Computed values

As measured, unstrained NbS (P-6m2) has a volume of 15.55 Å³/atom (diffraction). SG4 gives NbS (P-6m2) (+2.25% biaxial strain in the (0001) plane) an atomic volume of 15.5 Å³/atom.
HISS gives FeCoSi (#62) ((010) in-plane biaxial strain of +2.4%) an electronic DOS in a window of about ±0.4 eV centered on the Fermi energy of 0.296 states/eV per atom, an electron spin polarization in an energy window around EF of -30.85 % and a maximum spin magnetic moment on a single atom of 2.765 Bohr magnetons.
PET-OMat-S (machine-learned potential) predicts that Hf₃Zr₃PtLi (#146) has a bulk modulus of 95 GPa.
PET-OMat-S (machine-learned potential) predicts that CaZrSeO₆ (#149) has a polycrystalline shear modulus in the Voigt-Reuss-Hill approximation of 46.08 GPa, an E_VRH of 119.2 GPa, an elastic constant C11 of 224.7 GPa, an elastic constant C12 of 110.5 GPa, an elastic constant C13 of 44.27 GPa and an elastic constant C33 of 108.2 GPa.
evGW@r2SCAN gives CaAg₂S₂ (#164) (pressurized to 20 GPa) a calculated bandgap energy of 2.35 eV.
PBEsol+SOC gives Hf2VAl (P4/mmm) a magnetic moment per atom of 0.23 Bohr magnetons per atom.
GLLB-SC predicts that Sr2Ca2Sb2S (I4/mmm) (+2.25% shear strain between [001] and [110]) has a directionally averaged hole effective mass (harmonic mean) of 0.436 m₀.
PET-OMat-S (machine-learned potential) predicts that CoPb₈ (#189) has an elastic constant C44 of 13.33 GPa and a ν_VRH of 0.448.
DFT-LDA gives Ag₂GeS₃ (#9) ((001) in-plane biaxial strain of -3%) an electron effective mass of 0.09 m₀.
BLYP predicts that RuFe2ZnC (P4/mmm) (at 15 GPa) has an atomic volume of 11.4 Å³/atom.
DFT (r2SCAN) predicts that Ir₂CoRuSi₂ (#156) has an electronic DOS in a window of about ±0.4 eV centered on the Fermi energy of 0.617 states/eV per atom.
DFT (r2SCAN) gives Ga₄AlN₂As₃ (#160) (pressurized to 5 GPa) an electronic DOS in a window of about ±0.2 eV centered on the Fermi energy of 0.058 states/eV per atom.
mBEEF predicts that Nb₂RuAl₃ (#194) has an atomic volume of 15.2 Å³/atom.
hybrid DFT (HSE06) gives MgScIr4 (F-43m) (+1% uniaxial strain along [111]) a calculated bandgap energy of 0.00 eV.
r2SCAN+SOC gives Ag₉Li (#47) an atomic volume of 17.0 Å³/atom.
rMS-RPBEl predicts that ordered Sn₂CTe₀.₅Se₀.₅ (#187) (pressurized to 6 GPa) (remark: doubtful) has an electronic DOS in a window of about ±0.2 eV centered on the Fermi energy of 0.372 states/eV per atom.
LC-ωPBE+SOC gives Sr₂AuP (#160) (fixed Ba₂AuP cell) a bulk modulus of 14 GPa.
When In3S4 (Fd-3m) is measured, the volume is 22.02 Å³/atom (diffraction). SCAN+rVV10 predicts that In₃S₄ (#166) has an atomic volume of 22.3 Å³/atom.
HSE06+D3 predicts that CAl₄Cl₆O (#160) (pressurized to 1 GPa) has an atomic volume of 25.2 Å³/atom.
DFT-LDA predicts that LaYZn₂Ga₂ (#164) (remark: doubtful: it includes the strain energy of another functional's geometry) has a heat of formation of -0.57 eV per atom.
DFT (PBEsol) predicts that TeS (#1) has an elastic Debye temperature θD of 199.9 K.
SevenNet-0+D3(BJ) (machine-learned potential) gives Ag₂MnSeO₆ (#146) a polycrystalline shear modulus in the Voigt-Reuss-Hill approximation of 22.25 GPa, an E_VRH of 62.07 GPa, an elastic constant C11 of 180.4 GPa, an elastic constant C12 of 92.79 GPa, an elastic constant C13 of 59.30 GPa and an elastic constant C33 of 126.0 GPa.
r2SCAN+D3(BJ) gives Zr₃Pt₄Sb₄ (#121) a static dielectric constant ε0 of 18.2.
DFT (r2SCAN) predicts that Ag₄Sn₃Se₈ (#166) has an a of 7.954 angstrom, a cell length c of 20.51 angstrom, a crystal density of 6.293 g/cc, a nearest-neighbor distance averaged over all atoms of 2.678 angstrom, a minimum first-shell coordination distance d_min of Sn of 2.733 angstrom and a d_max from Sn to its first coordination shell of 2.770 angstrom.
TASK gives Sc₈ZrN₆ (#148) (pressurized to 1.5 GPa) an electronic DOS in a window of about ±0.4 eV centered on the Fermi energy of 0.335 states/eV per atom.
LDA (VWN) predicts that TiIrGe (#187) has an electronic DOS in a window of about ±0.2 eV centered on the Fermi energy of 0.679 states/eV per atom and an average band velocity magnitude at EF of 4.158 10⁵ m/s.
DFT (PBEsol) predicts that Ag2CuAu2 (I4mm) has a heat of formation of -0.01 eV per atom.
When unstrained Bi2O2Se (tetragonal anti-ThCr2Si2 type, I4/mmm) is measured, the electron mass is 0.17 m_e (single crystal, in the basal plane, Shubnikov-de Haas). DFT (PBEsol) gives Bi₂O₂Se (#139) (+0.75% axial strain in the [100] direction) (remark: doubtful: the result may have an error that comes from the set-up or the analysis) an electron effective mass of 0.16 m₀.
hybrid DFT (HSE06) predicts that Lu₂NiO₄ (#69) has a maximum spin magnetic moment on a single atom of 1.627 Bohr magnetons.
rVV10 predicts that Ag2S3 (R-3m) (at 5 GPa) has an electronic DOS in a window of about ±0.2 eV centered on the Fermi energy of 0.473 states/eV per atom.
hybrid DFT (HSE06) gives ordered CaSrSi₀.₅Ge₀.₅ (#115) (pressurized to 1.5 GPa) an a of 5.183 angstrom, a cell length c of 7.321 angstrom, a crystal density of 3.007 g/cc, a nearest-neighbor distance averaged over all atoms of 3.170 angstrom, a minimum first-shell coordination distance d_min of Ca of 3.168 angstrom and a d_max from Ca to its first coordination shell of 3.177 angstrom.
DFT (r2SCAN) predicts that Zr₂NiSbP (#194) ((0001) in-plane biaxial strain of +3.6%) has a strain component in the direction normal to (0001) of -4.558 %.